Computed values

Sc2LuAlO6 (P-6m2), -1.5% uniaxial strain along [0001] by PBEsol => lattice parameter a 3.436 Å, lattice parameter c 11.56 Å, crystal density 5.451 g cm⁻³, mean NN distance 2.002 Å, shortest Al nearest-neighbour distance 1.787 Å, maximum distance from Al to its first-shell neighbors 1.984 Å
orthorhombic ZnGeN2 (Pna2_1), (001)-plane biaxial strain: +1.5% by PBEsol => lattice parameter a 5.526 Å, b lattice parameter 6.505 Å, lattice parameter c 5.149 Å, crystal density 5.958 g cm⁻³, mean NN distance 1.914 Å, shortest Ge nearest-neighbour distance 1.868 Å [observed: ZnGeN2 (Pna21): a = 5.467, b = 6.446, c = 5.191 Å (powder XRD, on the paper's own axes)]
W2S3Se (Pm) by PBE+D3(BJ) => lattice parameter a 7.142 Å, b lattice parameter 3.188 Å, lattice parameter c 9.659 Å, crystal density 8.311 g cm⁻³, mean NN distance 2.426 Å, lattice angle β of the conventional cell 99.50 deg
NbSi5C3Ge3 (P3m1), +1.2% biaxial strain in the (0001) plane by PBE => lattice parameter a 3.513 Å, lattice parameter c 18.29 Å, crystal density 4.139 g cm⁻³, mean NN distance 2.077 Å, shortest C nearest-neighbour distance 1.859 Å, maximum distance from C to its first-shell neighbors 2.101 Å